Al4HfZrC5 (R3m, #160) by PET-OMAD-S (machine-learned potential) (remark: without LO-TO splitting) -> maximum zone-center phonon frequency (no LO-TO splitting) 783 cm-1
SnSi5 (P3m1), on the lattice of GeSi5 by DFT (PBEsol) -> DOS within ~0.2 eV of EF 0.116 states/eV per atom, G_VRH 41.79 GPa, Young's modulus E in the Hill approximation 111.2 GPa, stiffness matrix element C11 164.7 GPa, stiffness matrix element C12 90.94 GPa, stiffness matrix element C13 69.31 GPa
Ba2TiZrO6 (P4/mmm, #123) by DFT (r2SCAN) -> G_VRH 107.8 GPa, Young's modulus E in the Hill approximation 266.7 GPa, stiffness matrix element C11 314.9 GPa, stiffness matrix element C12 95.39 GPa, stiffness matrix element C13 95.80 GPa
PbGeO2 (P4/nmm, #129), cell parameters taken from SnGeO2 by HSE03 -> calculated Eg (direct) 2.134 eV
CdSnCuO3 (P4mm, #99) by PBE+D3(BJ) -> formation enthalpy -0.9 eV/atom
Al2PAs (R3m, #160), under uniaxial strain of -1.5% in the [1-100] direction by PBE+D4 -> E_strain 1.804 meV/atom, σ (uniaxial, tension positive) -1.780 GPa
Mg3In3Si2 (Pm, #6) by PET-MAD-S 1.6 (machine-learned potential) -> average volume per atom 22 Å³ per atom
Mo2SSe3, nanosheet by DFT (PBEsol) -> electron effective mass m* 0.59 m_e
B2 YAu by DFT (r2SCAN) -> average volume per atom 23 Å³ per atom [experiment: volume = 22.54 Å³/atom (diffraction)]
RuNbO4 (Cmmm, #65) by DFT (PBE) -> formation enthalpy -1.8 eV/atom
CaZrRh2In10 (Pmmm, #47), -3.6% [001] uniaxial strain, lateral dimensions fixed by DFT (PBE) -> average nearest-neighbor distance 2.847 Å, shortest Rh–neighbor distance in the first coordination shell 2.703 Å, first-shell Rh bond distance (max.) 2.774 Å
BiSbTe3, nanosheet, uniaxial strain of +1.5% in the sheet plane, transverse to the shortest primitive vector by PBE+D4 -> ionization potential 5.1 eV
NiPdGeSi (Pm), +2% biaxial strain in the (100) plane, other dimensions held by DFT (PBEsol) -> DOS within ~0.2 eV of EF 0.285 states/eV per atom, E_strain 11.35 meV/atom, mean in-plane stress σ∥ (positive = tensile) 6.235 GPa
In2Al2PSb3 (R3m) by PET-OMAD-S (machine-learned potential) -> G_VRH 21.75 GPa, Young's modulus E in the Hill approximation 57.02 GPa, stiffness matrix element C11 79.71 GPa, stiffness matrix element C12 33.65 GPa, stiffness matrix element C13 32.00 GPa, stiffness matrix element C33 98.28 GPa
CdZnSe2 (R3m, #160), (0001) biaxial strain, ε = -1% by Stillinger-Weber (force field) -> average volume per atom 25 Å³ per atom
AgCoO2 (R-3m) by DFT (PBEsol) (remark: doubtful) -> lattice constant c 18.30 Å, average nearest-neighbor distance at the 6-coordinate Ag site 2.629 Å [experiment: a = 2.873, c = 18.336 Å (3-layer polytype, powder)]
TaReS4 (P-6m2, #187) by rVV10 -> average volume per atom 19 Å³ per atom
Ta2MoVC4 (R-3m, #166), (0001)-plane biaxial strain: +1.5%, cell clamped out of plane by DFT (PBEsol) -> average nearest-neighbor distance 2.184 Å, shortest C–neighbor distance in the first coordination shell 2.152 Å, first-shell C bond distance (max.) 2.222 Å
CuPt-ordered InAlP2 (R3m) by hybrid DFT (HSE06) (remark: doubtful: it includes the strain energy of another functional's geometry) -> total energy minus that of the P3m1 configuration in which 17% of pairs are unlike -4.154 meV/atom
TiVO4 (Imm2, #44) by r2SCAN+D3(BJ)-ATM (remark: doubtful: it includes the strain energy of another functional's geometry) -> energy relative to the I-4m2 phase -14.52 meV/atom
corundum-type titanium(III) oxide (R-3c, #167), +1% [11-20] uniaxial strain, lateral dimensions fixed by DFT (PBE) (remark: doubtful) -> DOS within ~0.2 eV of EF 0.413 states/eV per atom
Ta2O5 (Pmmn) by MACE-MPA-0 (machine-learned potential) (remark: doubtful) -> average volume per atom 14 Å³ per atom [experiment: Ta2O5 (Pmmm): volume = 12.73 Å³/atom (diffraction)]
Ta6GaPb (Pm-3, #200) by DFT (PBE) -> calculated electronic band gap 0.0 eV
α-Ti (P63/mmc), +1.6% biaxial strain in the (0001) plane by DFT (LDA) (remark: without LO-TO splitting) -> maximum zone-center phonon frequency (no LO-TO splitting) 224 cm-1